DFT results

Calculations on Ti2NbRu3 (space group P4/mmm) with DFT-PBEsol yield a lowest zone-center optical phonon frequency (negative if imaginary) of 106.1 cm^-1. With PW91, we obtain for PbSi3C4 (space group Cm) a directionally averaged hole effective mass (harmonic mean) of 0.632 m0. Calculations on rhombohedral ZrWN2 (space group R-3m) with DFT-r2SCAN yield a volume per atom of 11.0 Å3/atom. Calculations on tetragonal Li3CuO3 (space group P42/mnm) ((001) in-plane biaxial strain of +1.5%) with B3LYP yield a computed minimum direct band gap of 3.217 eV. Calculations on MnPS3 (space group C2/m) with r2SCAN+rVV10 yield a cell length a of 6.024 Å, a lattice constant b of 10.44 Å, a cell length c of 6.767 Å, a calculated density of 2.972 g/cm^3, an average nearest-neighbor distance ⟨d_NN⟩ of 2.139 Å and a conventional-cell β of 107.0 deg. Measurements on MnPS3 (C2/m) find a = 6.077, b = 10.524, c = 6.796 Å (on the paper's own axes). Calculations on trigonal Ge2SiC (space group P3m1) (pressurized to 1 GPa) with rev-vdW-DF2 yield a density of electronic states g(E) within roughly 0.2 eV on either side of the Fermi level of 0.423 states/eV per atom and an average electron speed at the Fermi level of 6.178 10⁵ m/s. Calculations on In7As2Sb5 (space group R3m) with DFT-PBE yield a cell length a of 4.606 Å, a cell length c of 78.93 Å, a calculated density of 5.367 g/cm^3 and an average nearest-neighbor distance ⟨d_NN⟩ of 2.787 Å. Calculations on B2 CoGa ((110) in-plane biaxial strain of +2%) with DFT-PBE yield a volume per atom of 12.2 Å3/atom. Experiment gives unstrained CoGa (Pm-3m) a volume of 11.98 Å³/atom (diffraction). Calculations on monoclinic Co3PdTe4 (space group P2/m) ((100)-plane biaxial strain: -3.6%, cell clamped out of plane) with DFT-PBE (remark: doubtful) yield an average nearest-neighbor distance ⟨d_NN⟩ of 2.550 Å, a shortest Pd nearest-neighbour distance of 2.663 Å and a longest Pd bond length in the first coordination shell of 2.726 Å. With DFT-PBEsol, we obtain for orthorhombic Pd2GeSi (space group C222) an enthalpy of formation of -0.30 eV/atom. With DFT-PBEsol, we obtain for a two-dimensional crystal of HfSnSe2Te2 (remark: doubtful) an electron work function of 5.47 eV. Calculations on monoclinic In4S3Te3 (space group Cm) ((100) in-plane biaxial strain of -3%) with PBE+D3(BJ) yield a longest S bond length in the first coordination shell of 2.668 Å and an out-of-plane strain ε_⊥ for the (100) orientation of 2.826 %.